We ran HSE06 on orthorhombic PtIrCu2Al2 intermetallic in Fmm2 and found that its formation energy per atom is -0.2 eV per atom.
When orthorhombic V2FeIr3 intermetallic in Cmmm is calculated with TM (remark: doubtful: it includes the strain energy of another functional's geometry), the formation energy per atom is -0.4 eV per atom.
We ran rVV10 on monoclinic Nb2Hf2S7Te in Pm and found that its formation energy per atom is -1.2 eV per atom.
When tetragonal TaNb2Mo3 intermetallic in I4/mmm (I4/mmm chemical order, 67% hetero-pairs) is calculated with N12 (remark: doubtful: it includes the strain energy of another functional's geometry), the formation energy per atom is -0.1 eV per atom.
When semseyite (Pb9Sb8S21) is calculated with HSE06, the formation energy per atom is -0.4 eV per atom.
We ran LDA on Cu4Al in I4/m (remark: doubtful: it includes the strain energy of another functional's geometry) and found that its formation energy per atom is -0.1 eV per atom.
We ran RPA@r²SCAN on tetragonal V3Nb5 intermetallic in P4/mmm and found that its formation energy per atom is 0.0 eV per atom.
When trigonal V2Nb2CN in P3m1 is calculated with RPA@r²SCAN, the formation energy per atom is -0.7 eV per atom.
When tetragonal RuBi4Br2 (ruthenium bismuth bromide) in I4/m is calculated with r²SCAN+D3(BJ), the formation energy per atom is -0.4 eV per atom.
We ran PET-OMat-S (machine-learned potential) on monoclinic Ba2SrCaTe4 (barium strontium calcium telluride) in P2/m and found that its formation energy per atom is -1.7 eV per atom.
We ran PBEsol on monoclinic Sc8Au6InGa intermetallic in C2/m and found that its formation energy per atom is -0.8 eV per atom.
We ran HSE06 on Ti3Mo5 in Imm2 and found that its formation energy per atom is -0.1 eV per atom.
When trigonal HfZrGeSe6 in P3m1 is calculated with LDA (remark: doubtful: it includes the strain energy of another functional's geometry), the formation energy per atom is -0.7 eV per atom.
We ran PET-OMAD-S (machine-learned potential) on hexagonal NbSiC2 in P63mc and found that its formation energy per atom is 0.1 eV per atom.
We ran HSE06 on NbW4Mo5 in P4/mmm (remark: doubtful: it includes the strain energy of another functional's geometry) and found that its formation energy per atom is -0.1 eV per atom.
When tetragonal Ti3Cu4 intermetallic in I4/mmm is calculated with AM05, the formation energy per atom is -0.1 eV per atom. In experiments on it, the formation enthalpy is -68 kJ/mol (calorimetry).